compound, symmetry, case, functional, result, expt.
KPbNbTcO₆, P4/nmm, -, r2SCAN, atomic volume 12.7 Å³ per atom, -
RbNaPtAs2, Cmcm, -, HSE06, calculated Eg^dir 1.65 eV, -
CsNiF4, P4/mmm, transition: Néel, "r2SCAN linear response, mean field", mean-field T_N from linear-response exchange constants 110 K, -
La2Mn6O9, R-3, -, r2SCAN+U, magnetic moment 0.00 Bohr magnetons per atom, -
Sr₃Cr₁₀O₁₆, Cmm2, -, r2SCAN+U, atomic volume 12.3 Å³ per atom, -
YGaGe, P3m1, -, r2SCAN, crystal density 6.09 g/cm³; E_compound − E_competing phases 5 meV/atom; cohesive energy Ec 4.34 eV atom⁻¹; density of states at the Fermi level 0.13 per eV per atom, -
KLaFe(CN)6, P-31c, -, r2SCAN, magnetic moment 0.00 Bohr magnetons per atom, -
BaSrZrSnO₆, F4̄3m, -, r2SCAN, ΔEf -3.03 eV atom⁻¹, -
caesium lead fluoride, R3̄c, -, r2SCAN+rVV10, crystal density 6.05 g/cm³; cohesive energy Ec 4.04 eV atom⁻¹, CsPbF3 (Pm-3m): density = 6 g/cm³
Ba₂CoTaSe₆, Pnnm, -, HSE06, calculated Eg^dir 0.55 eV, -
Th₄Pd₅Bi, Immm, -, PBE, ΔEf -0.76 eV atom⁻¹, -
SrPd2Ge2, I4/mmm, -, PBE, magnetic moment 0.00 Bohr magnetons per atom, -
CsRb2LiCl4, P4/mmm, -, r2SCAN+rVV10, atomic volume 28.9 Å³ per atom, -
BaRhSbF, P4/nmm, -, r2SCAN, ΔEf -2.08 eV atom⁻¹, -
Ba(OH)2·H2O, Cm, -, r2SCAN, atomic volume 11.6 Å³ per atom, -
Tl2AgGaF6, R-3, "gap: HSE06, wavelength: 589, thickness: 500", "r2SCAN+rVV10 with independent particles and HSE06's gap, at long wavelengths", n(0) (IPA) 1.77; static birefringence Δn (IPA) 0.021, -
SrBi₂O₆, P3̄1m, -, HSE06, calculated Eg^dir 3.05 eV; crystal density 6.97 g/cm³, -
barium cobaltate, Pbcm, -, r2SCAN+U, calculated Eg^dir 1.71 eV, -
CrSiN₂, I4̄2d, -, r2SCAN+rVV10, ΔEf -0.93 eV atom⁻¹, -
Bi4Al3I13, Cm, -, r2SCAN+D4, crystal density 4.79 g/cm³; E_compound − E_competing phases 40 meV/atom, -
CdGeO3, I-4, -, r2SCAN, atomic volume 15.7 Å³ per atom, CdGeO3 (C2/c): volume = 12.98 Å³/atom (diffraction)
RbRuO₃, P6̄m2, NM calculation, r2SCAN, ΔEf -1.35 eV atom⁻¹, -
Y₃Ir₂Ge₃, Cmcm, -, r2SCAN, magnetic moment 0.00 Bohr magnetons per atom, -
NaLa₂PS₂, P6₃/mmc, element: Na, "PET-MAD, harmonic, on a structure that the potential relaxed and DFT didn't", "lowest zone-center optical phonon frequency (MLIP, imaginary shown as negative) 16 1/cm; ML-potential frequency of the top Gamma-point phonon excluding the LO shift 287 1/cm; lowest phonon frequency at cell-doubling wavevectors from a machine-learning potential (negative if imaginary) 11 1/cm; wavenumber of the largest imaginary mode from a machine-learned force field (written as negative, 0 if absent) 0 1/cm; phonon ω_max (MLIP) 287 1/cm; MLIP-predicted mean phonon wavenumber 154 1/cm", -